First-principles data

Task: estimate the vdW-DF-cx result for sodium octaborate (Na₂B₈O₁₃) (P2₁/c).
Answer: cell length a 8.392 Å, b lattice parameter 17.858 Å, unit-cell parameter c 6.529 Å and beta 97.27 °

Q: What does DD-RSH-CAM give for h-terbium indate (using the r²SCAN-relaxed structure) (remark: 4f levels left out)?
A: The computed band gap E_g is 4.68 eV.

Q: What does rev-vdW-DF2 give for cementite (Fe3C) (Pnma)?
A: The Fe spin moment is 1.80 Bohr magnetons.

Q: What does r²SCAN give for Mo2N (I41/amd)?
A: The single-crystal elastic constant C33 is 425 GPa, the single-crystal elastic constant C44 is 47.4 GPa and the single-crystal elastic constant C66 is 163 GPa.

Q: What does B3LYP give for orthorhombic germanium(II) sulfide (Pnma) (structure from r2SCAN with the rVV10 vdW correction)?
A: The computed band gap E_g is 2.24 eV.
As measured, it has a band gap of 1.7 eV (orthorhombic distorted rocksalt).

Task: estimate the revPBE result for scheelite-type lead tungsten oxide.
Answer: average volume per atom 16.3 Å³/atom
Measurements on PbWO4 (I41/a) find a volume of 15.04 Å³/atom (290 K, diffraction).

Q: What does rVV10 give for chalcopyrite lithium gallium ditelluride?
A: The average volume per atom is 30.7 Å³/atom.

Task: estimate the PBE result for neodymium ferrite (NdFeO₃) (Pnma).
Answer: average volume per atom 12.1 Å³/atom
Experimentally, it has a volume of 11.82 Å³/atom (293 K, diffraction).

Task: estimate the PBEsol result for MoPt2-type Pt₂V.
Answer: ΔH_f -0.57 eV/atom
Experimentally, it has a formation enthalpy of -111.6 kJ/mol (direct synthesis calorimetry at 1473 K).

Task: estimate the PBEsol result for cubic chromium(III) nitride.
Answer: ΔH_f -0.59 eV/atom
Experimentally, it has a formation enthalpy of -121 kJ/mol, or -0.627 eV/atom (298 K).

Q: What does PBE+D3 give for Pd3Pb (Pm-3m)?
A: The ΔH_f is -0.31 eV/atom.
In the lab, it shows a formation enthalpy of -118.4 kJ/mol (high-temperature direct synthesis calorimetry).

Q: What does vdW-DF2 give for bct indium metal?
A: The shear modulus (isotropic average) is 2.35 GPa, the isotropic modulus of elasticity E is 6.77 GPa, the Poisson's ratio of a randomly oriented polycrystal is 0.443, the single-crystal elastic constant C11 is 31.0 GPa, the single-crystal elastic constant C12 is 14.5 GPa and the single-crystal elastic constant C13 is 18.1 GPa.
Experimentally, it has a shear modulus of 3.68 GPa (A6), a Young's modulus of 10.8 GPa (annealed), a Poisson's ratio of 0.45 (tetragonal), a C11 of 45.35 GPa (tetragonal, single crystal, 300 K, adiabatic), a C12 of 40 GPa (single crystal) and a C13 of 41.1 GPa (bct, single crystal, 300 K).

Q: What does BEEF-vdW give for AlZr₃ (Pm3̄m)?
A: The ΔH_f is -0.30 eV/atom.

Task: estimate the r2SCAN+rVV10, corrected for spin-orbit coupling result for Y-caesium tin iodide.
Answer: ΔH_f -1.05 eV/atom

Q: What does HSEsol give for rhombohedral S (R-3)?
A: The average volume per atom is 24.3 Å³/atom.
In the lab, it shows a volume of 23.56 Å³/atom (183 K, diffraction).

Task: estimate the PBEsol with ACBN0's U's result for chalcopyrite copper gallium ditelluride (I4̄2d) (structure from r2SCAN with the rVV10 vdW correction).
Answer: computed band gap E_g 0.88 eV
In experiments on it, the band gap is 1.23 eV (chalcopyrite).

Q: What does PET-OMAD, Reuss's bound at 300 K, on a structure that the potential relaxed and DFT didn't give for cubic sodium monosulfide?
A: The bulk modulus K is 27 GPa.
Experimentally, Na2S (Fm-3m) has a bulk modulus of 49.4 GPa (antifluorite, isothermal, literature value used as model input).

Task: estimate the PBE+U result for hausmannite (manganomanganic oxide) (remark: without LO-TO splitting).
Answer: highest Γ-point phonon frequency 608 1/cm
As measured, Mn3O4 (I41/amd) has a highest zone-centre phonon of 660 cm⁻¹ (tetragonal spinel, single crystal, 300 K, Raman scattering).

Task: estimate the HSEsol result for rhombohedral Bi2Te3 (R-3m) (remark: the highest polar mode's).
Answer: TO phonon frequency at Γ 139 1/cm

Task: estimate the r²SCAN result for scheelite-type SrMoO4 (I41/a) (on the r2SCAN+rVV10 structure).
Answer: high-frequency relative permittivity 3.51

Q: What does OFR2 give for cubic ferrous disulfide?
A: The P-wave velocity is 8.35 km s⁻¹, the shear sound velocity is 5.29 km s⁻¹ and the T_D is 733 K.
When it is measured, the longitudinal speed of sound is 7.865 km/s (295 K, Voigt-Reuss-Hill average of measured elastic constants), the transverse speed of sound is 5.166 km/s (pyrite) and the Debye temperature is 630 K (calorimetric, Debye fit near T/theta = 0.3).

Task: estimate the HSE06+D3 result for HoVO4 (I41/amd).
Answer: single-crystal elastic constant C33 348 GPa, single-crystal elastic constant C44 52.3 GPa and single-crystal elastic constant C66 18.9 GPa
Experiment gives it a C33 of 310.5 GPa, a C44 of 48.5 GPa and a C66 of 16.1 GPa.

Q: What does RPA give for tetragonal gadolinium dicarbide (using the r²SCAN-relaxed structure)?
A: The ΔH_f is -0.32 eV/atom.
Experimentally, it has a formation enthalpy of -101.2 kJ/mol (298 K, solid-state galvanic cell).

Task: estimate the r²SCAN result for dilithium hexafluorozirconate (Li₂ZrF₆) (P3̄1m) (remark: the highest polar mode's).
Answer: TO phonon frequency at Γ 494 1/cm

Task: estimate the optB88-vdW result for rock-salt CoO (Fm-3m) (remark: the same as without the splitting, since it is a metal in optB88-vdW).
Answer: top Γ-point phonon frequency ν_max with the long-range dipole-dipole (LO-TO) correction 372 1/cm
Experiment gives CoO (Fm-3m) a zone-centre LO phonon of 546 cm⁻¹.

Q: What does HSE06 give for Tl2CdSnSe4 (I-42m)?
A: The cell length a is 8.202 Å and the unit-cell parameter c is 6.951 Å.
When Tl2CdSnSe4 (I-42m) is measured, a = 8.049, c = 6.857 Å (polycrystal, powder X-ray diffraction).

Task: estimate the HSE06, corrected for spin-orbit coupling result for vacancy-ordered double perovskite Rb2TeBr6 (Fm-3m).
Answer: computed smallest direct band-gap energy E_g,dir 2.80 eV

Task: estimate the vdW-DF3-opt2 result for Na₂Be₄B₄O₁₁ (P1).
Answer: average volume per atom 9.6 Å³/atom

Q: What does r2SCAN+D3 give for Lu₇CsS₁₁ (Cmce)?
A: The computed band gap E_g is 2.19 eV.

Task: estimate the RPBE result for calcium gadolinium oxoborate (Ca₄GdO(BO₃)₃) (Cm) (remark: in its own antiferromagnetic order).
Answer: net magnetization 0.00 Bohr magnetons per atom

Q: What does optB86b-vdW give for Fe2P (P-62m)?
A: The cell length a is 5.761 Å and the unit-cell parameter c is 3.424 Å.
In experiments on it, a = 5.864, c = 3.46 Å (C22 type, X-ray diffraction).

Q: What does vdW-DF-cx give for CsTa3O6(SeO3)2 (P-3m1)?
A: The ΔH_f is -2.21 eV/atom.